DFT results

At the DFT (r2SCAN) level, CaO2V (space group C2/m) shows a calculated widest gap near the Fermi level of 1.405 eV and a calculated gap between filled and empty levels of 1.405 eV.

According to DFT (PBEsol), a Zr_Ta center in AuTa2 (space group Fmmm) (8.33% Zr) has a density of states within about 0.4 eV of the Fermi level of 0.696 states/eV per atom.

According to rVV10, a 2D sheet of BrPoSb (space group P3m1) (1 layer) (remark: doubtful) has an ionization energy of 6.52 eV.

At the DFT (r2SCAN) level, Nb3B2 (space group P4/mbm) shows a lattice constant a of 6.208 Å, a lattice constant c of 3.292 Å, a density of 7.863 g/cm³, a mean distance to the nearest neighbour of 2.229 Å and a shortest distance between two atoms of 1.850 Å. Experimentally, it has a = 6.185, c = 3.281 Å (U3Si2 type) and a density of 8 g/cm³ (X-ray).

At the DFT (LDA) level, an Al_Ge center (10-fold site) in Ge2HfSi6Ti3 (space group C2) (1 in 6) shows a density of states within about 0.4 eV of the Fermi level of 0.383 states/eV per atom.

According to DFT (PBEsol), AgGeYb (space group P-62m) has a volume of 19.9 Å³/atom. As measured, it has a volume of 19.81 Å³/atom (diffraction).

According to hybrid DFT (HSE06), CrNb5W4 (space group Cm) has a density of states within about 0.4 eV of the Fermi level of 0.599 states/eV per atom.

At the DFT (PBEsol) level, a (100) thin film of GeO4Ti (about 9 Å thick (on the ordered crystal's own axes), with Sn for the outermost Ti) shows an electron affinity of 4.81 eV.